When P2Se5 (phosphorus pentaselenide) (space group #14) is calculated with HSEsol, the calculated least direct gap is 2.06 eV. When MgIn2S4 (magnesium indium sulfide) (space group #74) is calculated with HSE, the calculated least direct gap is 2.00 eV. When CuCrO2 (R-3m) is measured, the smallest direct gap is 3.24 eV (powder, 295 K, diffuse reflectance). When delafossite cuprous chromite is calculated with HSEsol, the calculated least direct gap is 3.54 eV. When Sc2O3 (Ia-3) is measured, the band gap is 5.9 eV (single crystal). We ran QSGW on cubic scandium(III) oxide (geometry optimized with r2SCAN) and found that its calculated least direct gap is 7.90 eV. When Ba3MgTa2O9 (space group P-3m1) (on the r2SCAN structure) is calculated with G₀W₀@HSE06, the calculated least direct gap is 6.01 eV. When tetragonal sodium thioantimonate is calculated with HSEsol, the calculated least direct gap is 3.13 eV. We ran B3LYP on Bi2O2Se (bismuth oxyselenide) (space group #139) and found that its calculated least direct gap is 2.33 eV. As measured, SiB6 (Pnnm) has a band gap of 0.5 eV (approximate). When cubic silicon hexaboride is calculated with HSEsol, the calculated least direct gap is 1.02 eV. Experimentally, TiO2 (P42/mnm) has a smallest direct gap of 3.2 eV (rutile). We ran r2SCANh on rutile titania (space group #136) and found that its calculated least direct gap is 3.10 eV. We ran HSE06, corrected for spin-orbit coupling on Cu2SnS3 (dicopper tin trisulfide) (space group #9) and found that its calculated least direct gap is 0.77 eV. When Bi3O4Cl (space group #15) is calculated with B3LYP, the calculated least direct gap is 4.14 eV. Experiment gives BiTeI (P-3m1) a band gap of 0.38 eV. When BiTeI (space group P3m1) (on the r2SCAN+rVV10 structure) is calculated with HSE, the calculated least direct gap is 1.73 eV. When GdMnO3 (space group Pnma) is calculated with r2SCANh, the calculated least direct gap is 1.35 eV. In experiments on NaInO2 (R-3m), the band gap is 3.9 eV (rhombohedral delafossite, powder, diffuse reflectance spectroscopy). We ran HSE on NaInO2 (sodium indate) (space group #166) and found that its calculated least direct gap is 3.67 eV. We ran r²SCAN on Pb3(B3O7)(NO3) (space group #62) and found that its calculated least direct gap is 3.55 eV. We ran HSE06+D3 on BaHgS2 (space group #26) and found that its calculated least direct gap is 2.06 eV. We ran optB88-vdW on RbAg2SbS4 (space group #154) and found that its calculated least direct gap is 0.69 eV. When HgIn2Te4 (I-42m) is measured, the band gap is 0.9 eV (defect stannite, single crystal, 300 K, direct, E perpendicular to c, electroreflectance). When defect stannite HgIn2Te4 (geometry from r2SCAN plus rVV10 nonlocal correlation) is calculated with DD-RSH-CAM with spin-orbit coupling, the calculated least direct gap is 1.07 eV. Experiment gives SrO (Fm-3m) a smallest direct gap of 5.79 eV (at X, at an unstated temperature, by optical measurements, on a single crystal). When rock-salt SrO (space group Fm-3m) is calculated with PBE0, the calculated least direct gap is 5.63 eV. In experiments on BiSCl (Pnma), the band gap is 1.89 eV (experimental value quoted from Springer Materials). We ran mBJ on demicheleite-(Cl) (bismuth sulfide chloride) (space group #62) (geometry from r2SCAN plus rVV10 nonlocal correlation) and found that its calculated least direct gap is 2.61 eV. We ran r2SCANh on yellow-phase CsSnI3 (space group Pnma) (on the r2SCAN+rVV10 structure) and found that its calculated least direct gap is 2.87 eV. In the lab, Tl6SI4 (P4/mnc) shows a band gap of 2.04 eV. When Tl6SI4 (space group P4/mnc) is calculated with HSE06, corrected for spin-orbit coupling, the calculated least direct gap is 2.10 eV. In the lab, GdAlO3 (Pnma) shows an optical gap of 7.08 eV (host exciton energy). We ran BLYP on orthorhombic gadolinium aluminate and found that its calculated least direct gap is 3.21 eV. As measured, Tl6SeI4 (P4/mnc) has a band gap of 1.86 eV (tetragonal, direct). We ran HSE06 with spin-orbit coupling on Tl6SeI4 (space group P4/mnc) (on the r2SCAN+rVV10 structure) and found that its calculated least direct gap is 1.66 eV.